| compound | symmetry | functional | remark | result | lab value |
|---|---|---|---|---|---|
| MgO₄V₂ | I4̄, No. 82 | r2SCAN+U | - | largest site-resolved magnetic moment 1.50 Bohr magnetons; μ0M 0.48 T; energy change from FM to the most stable non-FM ordering 21 meV per magnetic atom | MgO4V2 (tetragonally distorted spinel, I-4m2): ordered moment = 0.47 μB (for V, neutron diffraction) |
| Cr₃MnNaS₆ | C2, No. 5 | HSE06 | - | largest site-resolved magnetic moment 4.50 Bohr magnetons; μ0M 0.82 T; energy change from FM to the most stable non-FM ordering 12 meV per magnetic atom | - |
| Y2ZnMnO6 | P21/c | r2SCAN+U | - | largest site-resolved magnetic moment 2.62 Bohr magnetons; μ0M 0.32 T; energy change from FM to the most stable non-FM ordering 1 meV per magnetic atom | - |
| CuCoF6 | P21/c | r2SCAN+U | - | largest site-resolved magnetic moment 3.08 Bohr magnetons; μ0M 0.00 T | - |
| Na2FeAgAs2 | P-4m2 | r²SCAN | - | largest site-resolved magnetic moment 3.34 Bohr magnetons; μ0M 0.00 T; energy change from FM to the most stable non-FM ordering -252 meV per magnetic atom | - |
| Mn3W2Cl12 | P31m | r2SCAN+U+rVV10 | - | largest site-resolved magnetic moment 4.44 Bohr magnetons; μ0M 0.14 T; energy change from FM to the most stable non-FM ordering -133 meV per magnetic atom | - |
| GaLi₂MoO₄ | Cc, No. 9 | r2SCAN+U | - | largest site-resolved magnetic moment 1.62 Bohr magnetons; μ0M 0.00 T; energy change from FM to the most stable non-FM ordering -445 meV per magnetic atom | - |
| Ba3Ce4O9 | R3 | r²SCAN | - | largest site-resolved magnetic moment 0.93 Bohr magnetons; μ0M 0.15 T; absolute spin polarisation at the Fermi level 97 %; energy change from FM to the most stable non-FM ordering 3 meV per magnetic atom | - |
| FeN₃Sr₃ | P6₃/m, No. 176 | r²SCAN | - | largest site-resolved magnetic moment 1.69 Bohr magnetons; μ0M 0.00 T; absolute spin polarisation at the Fermi level 0.0 %; energy change from FM to the most stable non-FM ordering -62 meV per magnetic atom | - |
| N₄Ta₂UZr | P3̄m1, No. 164 | r²SCAN | - | largest site-resolved magnetic moment 1.62 Bohr magnetons; μ0M 0.25 T; absolute spin polarisation at the Fermi level 16 %; energy change from FM to the most stable non-FM ordering 7 meV per magnetic atom | - |
| Cu₃O₁₂Ra₄Te | R3̄m, No. 166 | r²SCAN | the magnetic order is undecided | largest site-resolved magnetic moment 0.74 Bohr magnetons; μ0M 0.11 T; absolute spin polarisation at the Fermi level 47 % | - |
| corundum-type V2O3 | R-3c | r²SCAN | - | largest site-resolved magnetic moment 1.37 Bohr magnetons; μ0M 0.00 T | ordered moment = 1.2 μB (for V) |